Simulation summary

[PBE+D3(BJ)] WSSe (Cm) (remark: doubtful): mean electron effective mass = 0.48 m_e
[RPBE] Ga2AlPAs2 (Imm2), -1% (001) biaxial strain: mean electron effective mass = 0.07 m_e
[DFT-PBEsol] scandium gallium niobium oxide ScGaNb2O8 (C222) (remark: doubtful): mean electron effective mass = 0.49 m_e
[DFT-r2SCAN] SbNb2PO10 (Pm): mean electron effective mass = 0.75 m_e
[DFT-PBEsol] indium aluminum oxide InAlO3 (R32): mean electron effective mass = 0.26 m_e
[GLLB-SC] cadmium telluride CdTe: mean electron effective mass = 0.08 m_e; vs experiment: electron mass = 0.11 m_e (zincblende, 300 K)
[DFT-PBEsol] lithium silver tantalum oxide LiAgTa2O6 (R32), ε_biax = +3% in the (0001) plane, all other strains zero: mean electron effective mass = 0.51 m_e
[DFT (LDA)] SnSiO4 (C2): mean electron effective mass = 0.58 m_e
[GFN1-xTB (tight binding)] rocksalt AgCl (Fm-3m), -1.5% [110] uniaxial strain: mean electron effective mass = 0.74 m_e; vs experiment: unstrained AgCl (Fm-3m): electron mass = 0.3988 m_e (cyclotron resonance)
[DFT-r2SCAN] LaSbSc2O6 (R32), P = 16 GPa: mean electron effective mass = 0.39 m_e
[DFT-PBEsol] B2PN (P-4m2), -1.6% biaxial strain in the (001) plane (remark: doubtful: the gap is so narrow that the bands may be inverted): mean electron effective mass = 0.21 m_e
[AM05] magnesium sulfide MgS (Fm-3m), in the unit cell of MgSe: mean electron effective mass = 0.34 m_e
[GLLB-SC] aluminum nitride AlN (F-43m), +1% (111) biaxial strain: mean electron effective mass = 0.41 m_e
[DFT-r2SCAN] ordered Hf0.25Zr0.75O2 (P-4m2), +0.8% [110] uniaxial strain: mean electron effective mass = 0.89 m_e
[SCAN] monoclinic AlNbO4, in the unit cell of GaNbO4: mean electron effective mass = 1.58 m_e
[revPBE] Cd2Zn3Se4Te (Imm2), -3% (001) biaxial strain: mean electron effective mass = 0.07 m_e
[DFT-r2SCAN] H4NF (P63mc): mean electron effective mass = 0.63 m_e
[GLLB-SC] PbTi2SnO6 (P4mm), +1.5% biaxial strain in the (110) plane (remark: doubtful): mean electron effective mass = 1.27 m_e
[DFT (LDA)] gallium sulfide GaS (R-3m), +1.2% (0001) biaxial strain: mean electron effective mass = 0.17 m_e
[DFT-PBE] IrSbTe (Pca21): mean electron effective mass = 0.52 m_e
[vdW-DF] magnesium zinc tin oxide MgZnSn2O6 (Pm), +1.5% [010] uniaxial strain: mean electron effective mass = 0.18 m_e
[PBE+D3(BJ)] ordered In0.25Ga0.75Se (P3m1): mean electron effective mass = 0.10 m_e
[DFT-PBE] GaAlAsSb (R3m) (remark: doubtful: the gap is so narrow that the bands may be inverted): mean electron effective mass = 0.05 m_e
[DFT (LDA)] ordered Mg0.375Zn0.625O (Pm), -2% [001] uniaxial strain: mean electron effective mass = 0.24 m_e
[GLLB-SC] thallium aluminum hydride TlAlH4 (I4/mcm), +4.5% (001) biaxial strain: mean electron effective mass = 0.33 m_e
[DFT (LDA)] indium gallium nitride InGa5N6 (Cm), uniaxial strain ∥ [001]: +3%, transverse dimensions constant: mean electron effective mass = 0.14 m_e
[DFT (LDA)] titanium oxide TiO2 (Pnma), ε_biax = +3% in the (001) plane, all other strains zero: mean electron effective mass = 0.92 m_e; vs experiment: unstrained TiO2 (anatase, I41/amd): electron mass = 1 m_e (single crystal)
[DFT-PBEsol] strontium tin titanium oxide Sr2SnTiO6 (Fm-3m) (remark: doubtful): mean electron effective mass = 3.02 m_e
[DFT-PBE] cubic SrTiO3 (Pm-3m): mean electron effective mass = 0.58 m_e; vs experiment: electron mass = 1.5 mₑ (a cyclotron mass, at a low temperature, by quantum oscillations, on electron-doped single crystals)
[GLLB-SC] InAl3P2As2 (Pmm2), +1.6% [100] uniaxial strain: mean electron effective mass = 0.31 m_e
[DFT-PBE] Ti3SiO8 (C2/m), +0.8% (001) biaxial strain: mean electron effective mass = 0.94 m_e
[rSCAN] ordered Ge0.125Si0.875 (Amm2), ε_biax = +1% in the (100) plane, all other strains zero: mean electron effective mass = 0.32 m_e